{"compound": "BaIrF6", "space_group": "R-3m", "method": "AM05+SOC", "net spin moment [μB/atom]": 0.04}
{"compound": "Cs4Pt2S2TeSe", "space_group": "Cm", "system": "at a pressure of 6 GPa", "method": "DD-PBE0", "calculated minimum direct band gap [eV]": 2.364}
{"compound": "epsilon1-Cu3Ge", "space_group": "Pmmn", "system": "uniaxial [001] strain of -1%", "method": "DFT (PBEsol)", "remark": "without LO-TO splitting", "highest-frequency Γ mode without LO–TO splitting [cm-1]": 244}
{"compound": "Th2SiGeSe2", "space_group": "Immm", "method": "HISS", "remark": "doubtful: the cell and its end members may not have kept one structure", "E_mix (ref. ThSiSe and ThGeSe, both I4/mmm) [meV/atom]": 2.189}
{"compound": "Ga3Al2As4Sb", "space_group": "R3m", "method": "r²SCANh", "mean atomic volume [Å^3/atom]": 23.8}
{"compound": "Ti2CSi MAX phase", "system": "biaxial ε∥ = +0.5%, (0001) plane", "method": "hybrid DFT (HSE06)", "calculated Eg [eV]": 0.00}
{"compound": "Mn3AgN", "space_group": "P-4m2", "method": "DFT (PBEsol)", "enthalpy of formation [eV/atom]": -0.15}
{"compound": "Y2LiSn", "space_group": "P4/mmm", "method": "DFT (r2SCAN)", "enthalpy of formation [eV/atom]": -0.51}
{"compound": "EuAgSeF", "space_group": "P4/nmm", "method": "DFT (r2SCAN)", "net spin moment [μB/atom]": 1.75}
{"compound": "PbTe", "space_group": "P42/mnm", "system": "on the lattice of HgTe", "method": "LDA+U+SOC", "remark": "without LO-TO splitting", "highest-frequency Γ mode without LO–TO splitting [cm-1]": 192, "experimental value": "unstrained PbTe (rock salt, Fm-3m): highest zone-centre phonon = 18 cm⁻¹ (5 K, optical spectroscopy)"}
{"compound": "BaAu2Si2", "space_group": "I4/mmm", "method": "r²SCAN+SOC", "mean atomic volume [Å^3/atom]": 21.2}
{"compound": "Sc2Te2Se", "space_group": "Cc", "system": "+3% shear, axes [010] and [001]", "method": "evGW0@r²SCAN", "calculated Eg [eV]": 1.68}
{"compound": "Ag2CdGeCl6", "space_group": "R3", "method": "DFT (r2SCAN)", "min. optical phonon freq. at Γ (imag. as negative) [cm-1]": 34.77, "⟨ε∞⟩": 4.260, "long-wavelength index of refraction (isotropic average)": 2.064, "birefringence Δn (ne − no)": -0.026}
{"compound": "Cs2KRhH6", "space_group": "Fm-3m", "method": "hybrid DFT (HSE06)", "VRH Poisson's ratio": 0.267, "longitudinal acoustic velocity (polycrystalline average) [km/s]": 3.142, "aggregate shear-wave velocity VS [km/s]": 1.772, "Debye temperature from elastic wave velocities [K]": 226.2}
{"compound": "3C-SiC", "system": "+1.5% shear, axes [110] and [001]", "method": "DFT (r2SCAN)", "low-frequency dielectric constant": 9.8, "experimental value": "unstrained SiC (3C, F-43m): static permittivity = 10"}
{"compound": "PdPt7Ge2", "space_group": "Cm", "method": "hybrid DFT (HSE06)", "enthalpy of formation [eV/atom]": -0.36}